Calculated properties

Hf3P4 (space group C2/m) | r2SCAN+rVV10 | mean atomic volume: 17.7 A^3/atom
triclinic FeMnO$_3$ (space group P$\bar{1}$), element: Fe | PBEsol+U+V (U and V by linear response) | maximum local magnetic moment (PBEsol+U+V): 3.84 μ_B
Li9Ca2AlNF13 (space group I4/mmm) | r²SCAN | incompressibility: 87 GPa
orthorhombic IrVSi (space group Pnma) | r2SCAN+rVV10 | highest magnetic moment on any atom: 1.77 μ_B | spontaneous magnetization: 0.00 T | magnitude of the spin polarisation P at the Fermi energy: 0.00 % | energy change from FM to the most stable non-FM ordering: -108.4 meV per magnetic atom
hexagonal AlSc$_4$FeCu$_2$O$_{10}$ (space group P$\bar{6}$m2) | r2SCAN+U | incompressibility: 177 GPa
rhombohedral Ga$_2$Ge$_7$ (space group R$\bar{3}$m) | r²SCAN | mean atomic volume: 22.5 A^3/atom
tetragonal silver(I) bromide (space group P$\bar{4}$2$_1$m) | r2SCAN+rVV10 | mean atomic volume: 24.2 A^3/atom [experiment: AgBr (Fm-3m): volume = 24.04 Å³/atom (diffraction)]
orthorhombic ZrMnSe$_3$ (space group Fddd) | r2SCAN+rVV10 | mean atomic volume: 23.5 A^3/atom
monoclinic Mo$_2$B$_2$O$_9$ (space group Pm) | r²SCAN | formation energy from the elements: -2.22 eV atom⁻¹
U4Co4AlGe (space group P-4) | r²SCAN | mean atomic volume: 17.5 A^3/atom
monoclinic MoOF$_2$ (space group C2) | r2SCAN+U | incompressibility: 32 GPa
orthorhombic FeYSi$_2$ (space group Cmcm) | r²SCAN | formation energy from the elements: -0.60 eV atom⁻¹
gamma-InSe (space group R3m) | r2SCAN+rVV10 | mean atomic volume: 29.4 A^3/atom
Ti2GeO2 (space group C2/m) | r²SCAN | formation energy from the elements: -2.21 eV atom⁻¹
α-beryllium hydride (space group Ibam) | r2SCANh | mean atomic volume: 7.8 A^3/atom [experiment: volume = 8.09 Å³/atom (diffraction)]
triclinic PbSrSb$_2$O$_8$ (space group P$\bar{1}$) | HSE | calculated E$_g$^dir: 1.78 eV